Calculated properties

Formula; Symmetry; Method; Result; measured
Ni2AuIn2; P4/mbm; r2SCAN; "shear modulus 31.5 GPa; Young's modulus 87.1 GPa; Poisson ratio 0.38; density 11.3 g/cm³; hydrostatic bulk modulus 116 GPa; universal anisotropy index 3.6"; -
Ge2OBr2; C2/m; r2SCAN+rVV10; "nearest neighbours (Ge–O) 1.91 Å; nearest neighbours (Ge–Br) 2.55 Å"; -
Eu3Cu8Sn4; P63mc; r2SCAN; volume 18.9 Å³ per atom; volume 19.27 Å³/atom (293 K, diffraction)
ZrPd5Zn; P4/mmm; r2SCAN; "absorption of a small sphere in water (400 to 700 nm) 8.1 μm²/μm³; absorption of a small sphere in water (700 to 1350 nm) 5.5 μm²/μm³"; -